1. tetragonal ordered Cd₀.₅Hg₀.₅Se (space group P4̄m2), +0.5% (001) biaxial strain: Stillinger-Weber (force field) energy relative to the unstrained cell 0.335 meV/atom, mean in-plane stress, positive in tension 0.383 GPa
2. tetragonal ordered Zr₀.₅Ti₀.₅O₂ (space group I4̄m2): PBEsol formation energy -3.3 eV per atom [experiment: ZrTiO4 (alloy, Pbcn): formation enthalpy -2024 kJ/mol (298 K, oxide-melt solution calorimetry)]
3. orthorhombic Cu₆Ni₂Pt₃Co (space group Pmm2): EAM (force field) shear modulus (Hill average) 56.83 GPa, Young's modulus (Hill average) 154.3 GPa
4. CsLaHf2O6 (space group P4/mmm): PBE (remark: without LO-TO splitting) highest zone-center phonon frequency 736 cm⁻¹
5. tetragonal copper monoiodide, +2% uniaxial deformation along [110]: PBE+D3(BJ) (remark: without LO-TO splitting) highest zone-center phonon frequency 159 cm⁻¹ [experiment: unstrained CuI (F-43m): highest zone-centre phonon 133 cm⁻¹ (single crystal, 80 K, Raman)]
6. rhombohedral AlSbSeTe₂ (space group R3m): rev-vdW-DF2 (remark: doubtful) density of states within about 0.2 eV of the Fermi level 0.033 states/eV per atom
7. trigonal TaHf₂Sr₃O₉ (space group P3̄m1): revPBE density of states within about 0.4 eV of the Fermi level 0.187 states/eV per atom
8. Hg2Zn2TeSe3 (space group Fmm2): PBE lowest optical phonon at the zone centre (negative if imaginary) 28.29 cm⁻¹
9. rhombohedral Mo₃Hf₂C₅ (space group R3̄m), +1% (0001) biaxial strain: PBEsol volume 11 Å³ per atom
10. monoclinic Sn₂Ni₃Sb₂ (space group C2/m), -2% (100) biaxial strain: PET-OMAD-S (machine-learned potential) volume 18 Å³ per atom
11. cubic AuPt (space group Pm3̄m): MACE-MPA-0 (machine-learned potential) volume 17 Å³ per atom
12. 1T-platinum(IV) selenide (space group P3̄m1), -1% uniaxial deformation along [0001]: rev-vdW-DF2 volume 21 Å³ per atom [experiment: unstrained PtSe2 (P-3m1): volume 20.18 Å³/atom (diffraction)]
13. Sc3GaAs4 (space group P3m1), on the lattice of In3GaAs4: MACE-MPA-0 (machine-learned potential) elastic constant C44 11.39 GPa, Poisson's ratio (Hill average) 0.398, longitudinal speed of sound in a polycrystal 4.382 km/s, transverse speed of sound in a polycrystal 1.802 km/s, elastic Debye temperature 199.1 K
14. cubic platinum monobismuthide (space group Pm3̄m): PET-OMat-S (machine-learned potential) volume 22 Å³ per atom [experiment: PtBi (P63/mmc): volume 22.13 Å³/atom (diffraction)]
15. orthorhombic ZrHfO₃S (space group Pmm2): PBEsol (remark: without LO-TO splitting) highest zone-center phonon frequency 612 cm⁻¹
16. MnFeCu3Ni3 (space group P-4m2): PBEsol net magnetic moment 1.1 μB per atom